According to r2SCAN, a (0001) slab of CsBaAu4 (P6/mmm) has a work function of 1.31 eV. According to r2SCAN+rVV10, Th3AsO5 (C2/m) has a formation energy of -3.73 eV per atom. At the r2SCAN level, Mg2ThN2 (P-3m1) shows a formation energy of -0.90 eV per atom. According to r2SCAN, LiCaRu4P4 (Cmmm) has a formation energy of -0.88 eV per atom. According to r2SCAN, La2Ru2Al (Cmce) has a volume of 22.2 Å³ per atom. At the r2SCAN level, a neutral Ni vacancy in ScNi2Ga (Fm-3m) (Ni-rich) shows a formation energy of 0.18 eV. When Ti2Pd (I4/mmm) is measured, the volume is 16.00 Å³/atom (diffraction). At the r2SCAN level, C11b Ti2Pd shows a volume of 15.9 Å³ per atom. According to r2SCAN+rVV10, a (0001) slab of HgSb2O6 (P-31m) has an ionization energy of 7.49 eV. According to PBEsol, SiGe on Si at +1.5% strain, with Ga–Sb pairs has a size of the barrier's strain of 0.702 %. At the r2SCAN level, Hf2CuAl5 (P4/mmm) shows a formation energy of -0.43 eV per atom. At the r2SCAN+rVV10 level, AuInGa (F-43m) shows a volume of 21.1 Å³ per atom. According to r2SCAN, NpO3 (C2/m) has a largest atomic moment of 0.92 μB, a magnetisation of 0.00 T and a lead of parallel spins over the best other order of -13 meV per magnetic atom.